Co2VGa (Fm-3m) by LDA → μ_spin(Co) 0.84 Bohr magnetons, μ_spin(V) 0.26 Bohr magnetons
Mg2Pb (Fm-3m) by revPBE+D3 → orientation-averaged shear modulus G 27.6 GPa, E (polycrystalline average) 67.9 GPa, polycrystalline Poisson's ratio ν 0.231, elastic modulus C11 72.3 GPa, elastic modulus C12 27.0 GPa, elastic modulus C13 27.0 GPa; vs expt.: shear modulus 28.3 GPa, Young's modulus 68.2 GPa, Poisson's ratio 0.21, C11 71.7 GPa, C12 22.1 GPa
Ca2MgSi2O7 (dicalcium magnesium disilicate) (P-421m, #113) by vdW-DF-cx → formation energy per atom -3.07 eV/atom; vs expt.: formation enthalpy -3878.3 kJ/mol (akermanite, 298.15 K)
olivine-type cadmium orthogermanate (Pnma, #62) by B3LYP → computed minimum direct energy gap 3.01 eV
NaSc(SeO3)2 (Pnma, #62) by vdW-DF2 → computed minimum direct energy gap 3.71 eV; vs expt.: optical gap 5.5 eV (298 K, UV-vis diffuse reflectance)
Ag (elemental silver) (Fm-3m, #225) by vdW-DF-cx → bulk elastic modulus 116 GPa; vs expt.: bulk modulus 103.6 GPa
rhombohedral KIO3 (R3m) by r²SCAN → total (electronic + ionic) dielectric constant 9.3; vs expt.: KIO3 (P1): static permittivity 16.9 (at 2 MHz)
tetragonal LLF by r²SCAN → lattice parameter a 5.110 Å, c 10.509 Å; vs expt.: a = 5.132, c = 10.59 Å (scheelite type)